Simulation summary

Formula, Space group, Theory, Result, lab value
IrZnF6, P-31c, HSE06, high-frequency dielectric constant 2.68; refraction index 1.64; optical birefringence 0.033; optical reflectivity at photon energies below Eg 0.058; clamped-ion polarisability 8.40 Å³ per formula unit, -
sodium orthothiostannate (Na4SnS4), P-421c, r2SCAN, high-frequency dielectric constant 3.81; ionic permittivity 4.06; refraction index 1.95; optical birefringence 0.027; optical reflectivity at photon energies below Eg 0.104; clamped-ion polarisability 24.6 Å³ per formula unit, -
CsNdHgSe3, Cmcm, r2SCAN and r2SCAN+rVV10, high-frequency dielectric constant 5.70; ionic permittivity 7.27; refraction index 2.39; optical birefringence 0.429; optical reflectivity at photon energies below Eg 0.168; clamped-ion polarisability 28.1 Å³ per formula unit, -
lanthanum monosilicate (La2SiO5), C2/c, r2SCAN, high-frequency dielectric constant 3.36; ionic permittivity 9.93; refraction index 1.83; optical birefringence 0.049; optical reflectivity at photon energies below Eg 0.086; clamped-ion polarisability 13.7 Å³ per formula unit, "La2SiO5 (P21/c): refractive index 1.875 (at 589 nm, greatest principal value)"
LuSBr, Pmmn, HSE06, high-frequency dielectric constant 4.25; refraction index 2.06; optical birefringence 0.232; optical reflectivity at photon energies below Eg 0.120; clamped-ion polarisability 10.3 Å³ per formula unit, -
Al4CoB2O10, P21/c, r2SCAN+U and PBEsol+U, high-frequency dielectric constant 3.41; ionic permittivity 5.90; refraction index 1.85; optical birefringence 0.030; optical reflectivity at photon energies below Eg 0.089; clamped-ion polarisability 15.1 Å³ per formula unit, -
CdSc2S4, Fd-3m, r2SCAN, high-frequency dielectric constant 6.47; ionic permittivity 8.33; refraction index 2.54; optical birefringence 0.000; optical reflectivity at photon energies below Eg 0.190; clamped-ion polarisability 24.1 Å³ per formula unit, -
Sr2NiSe2O6Cl2, P21/c, r2SCAN+U and HSE06, high-frequency dielectric constant 3.29; ionic permittivity 7.14; refraction index 1.81; optical birefringence 0.090; optical reflectivity at photon energies below Eg 0.084; clamped-ion polarisability 21.8 Å³ per formula unit, -
lithium guanidinate (CH4LiN3), P21/c, HSE06, high-frequency dielectric constant 2.77; refraction index 1.66; optical birefringence 0.098; optical reflectivity at photon energies below Eg 0.062; clamped-ion polarisability 6.19 Å³ per formula unit, -
CaBa2Se3, P-3m1, r2SCAN and r2SCAN+rVV10, high-frequency dielectric constant 4.98; ionic permittivity 6.85; refraction index 2.23; optical birefringence 0.015; optical reflectivity at photon energies below Eg 0.145; clamped-ion polarisability 26.5 Å³ per formula unit, -
SrFe2P4O14, P-1, r2SCAN+U and HSE06, high-frequency dielectric constant 3.03; ionic permittivity 7.50; refraction index 1.74; optical birefringence 0.056; optical reflectivity at photon energies below Eg 0.073; clamped-ion polarisability 24.8 Å³ per formula unit, -
UV3O10, P-1, r2SCAN+U and PBEsol+U, high-frequency dielectric constant 7.33; ionic permittivity 45.8; refraction index 2.71; optical birefringence 0.370; optical reflectivity at photon energies below Eg 0.212; clamped-ion polarisability 27.6 Å³ per formula unit, -
HTT lanthanum copper oxide, -, PBEsol+U, high-frequency dielectric constant 6.24; refraction index 2.50; optical birefringence 0.176; optical reflectivity at photon energies below Eg 0.183; clamped-ion polarisability 14.1 Å³ per formula unit; highest longitudinal-optic (LO) polar mode frequency 732 1/cm, La2CuO4 (Cmce): electronic permittivity 6 (optical reflectance)
CaMn4Si5O15, P-1, HSE06, high-frequency dielectric constant 2.95; refraction index 1.72; optical birefringence 0.012; optical reflectivity at photon energies below Eg 0.070; clamped-ion polarisability 27.7 Å³ per formula unit, "refractive index 1.729 (rhodonite, at 589 nm, least principal value), size of the birefringence 0.013 (rhodonite, single crystal)"
CaNaP3O9, P-1, HSE06, high-frequency dielectric constant 2.44; refraction index 1.56; optical birefringence 0.028; optical reflectivity at photon energies below Eg 0.048; clamped-ion polarisability 13.5 Å³ per formula unit, -
Sn3GeO5, P21, r2SCAN, high-frequency dielectric constant 5.50; ionic permittivity 20.9; refraction index 2.34; optical birefringence 0.076; optical reflectivity at photon energies below Eg 0.162; clamped-ion polarisability 21.2 Å³ per formula unit, -
AlScMgO4, R3m, HSE06, high-frequency dielectric constant 3.25; refraction index 1.80; optical birefringence 0.087; optical reflectivity at photon energies below Eg 0.082; clamped-ion polarisability 7.70 Å³ per formula unit, "AlScMgO4 (YbFe2O4 type, R-3m): refractive index 1.7726 (single crystal, at 589 nm, along c, variable angle spectroscopic ellipsometry)"
SnAlSbO6, P-31c, r2SCAN, high-frequency dielectric constant 3.92; ionic permittivity 7.27; refraction index 1.98; optical birefringence 0.052; optical reflectivity at photon energies below Eg 0.108; clamped-ion polarisability 11.3 Å³ per formula unit, -
AgMgVO4, I-4, HSE06, high-frequency dielectric constant 3.17; refraction index 1.78; optical birefringence 0.071; optical reflectivity at photon energies below Eg 0.079; clamped-ion polarisability 10.8 Å³ per formula unit, -
Ir3YBa4O12, C2/m, HSE06, high-frequency dielectric constant 6.14; refraction index 2.48; optical birefringence 0.816; optical reflectivity at photon energies below Eg 0.181; clamped-ion polarisability 44.1 Å³ per formula unit, -
La4Ca3O9, R3, HSE06, high-frequency dielectric constant 3.58; refraction index 1.89; optical birefringence 0.016; optical reflectivity at photon energies below Eg 0.095; clamped-ion polarisability 30.8 Å³ per formula unit, -
Cs2S2O3·H2O, C2/m, HSE06, high-frequency dielectric constant 2.66; refraction index 1.63; optical birefringence 0.069; optical reflectivity at photon energies below Eg 0.057; clamped-ion polarisability 15.6 Å³ per formula unit, -
In4AsP3, P-43m, HSE06, high-frequency dielectric constant 9.60; refraction index 3.10; optical birefringence 0.000; optical reflectivity at photon energies below Eg 0.262; clamped-ion polarisability 37.0 Å³ per formula unit, -
thallium vanadium sulfide (Tl3VS4), I-43m, r2SCAN and r2SCAN+rVV10, high-frequency dielectric constant 7.44; ionic permittivity 11.9; refraction index 2.73; optical birefringence 0.000; optical reflectivity at photon energies below Eg 0.215; clamped-ion polarisability 34.4 Å³ per formula unit, -
Nb2TlPS10, Pc, r2SCAN and r2SCAN+rVV10, high-frequency dielectric constant 6.27; ionic permittivity 4.42; refraction index 2.50; optical birefringence 0.359; optical reflectivity at photon energies below Eg 0.184; clamped-ion polarisability 48.6 Å³ per formula unit, -
BiSrO3, C2/c, HSE06, high-frequency dielectric constant 5.85; refraction index 2.42; optical birefringence 0.090; optical reflectivity at photon energies below Eg 0.172; clamped-ion polarisability 11.5 Å³ per formula unit, -
TiLaSbO6, P312, HSE06, high-frequency dielectric constant 3.96; refraction index 1.99; optical birefringence 0.151; optical reflectivity at photon energies below Eg 0.110; clamped-ion polarisability 14.5 Å³ per formula unit, -
neodymium disulfide (NdS2), P21/c, r2SCAN, high-frequency dielectric constant 8.14; ionic permittivity 10.7; refraction index 2.85; optical birefringence 0.364; optical reflectivity at photon energies below Eg 0.231; clamped-ion polarisability 11.2 Å³ per formula unit, -
SnSrS2, P21/c, r2SCAN and r2SCAN+rVV10, high-frequency dielectric constant 7.52; ionic permittivity 10.1; refraction index 2.74; optical birefringence 0.088; optical reflectivity at photon energies below Eg 0.217; clamped-ion polarisability 17.0 Å³ per formula unit, -
Mo3VSe8, P-6m2, PBEsol+U, high-frequency dielectric constant 17.0; ionic permittivity 0.48; refraction index 4.12; optical birefringence 1.775; optical reflectivity at photon energies below Eg 0.371; clamped-ion polarisability 49.2 Å³ per formula unit, -
Cr3In2F8, P-1, r2SCAN+U+rVV10 and HSE06, high-frequency dielectric constant 3.45; ionic permittivity 4.04; refraction index 1.86; optical birefringence 0.451; optical reflectivity at photon energies below Eg 0.090; clamped-ion polarisability 23.5 Å³ per formula unit, -
calcium magnesium silicide (CaMgSi), Pnma, HSE06, high-frequency dielectric constant 15.1; refraction index 3.88; optical birefringence 0.214; optical reflectivity at photon energies below Eg 0.349; clamped-ion polarisability 13.5 Å³ per formula unit, -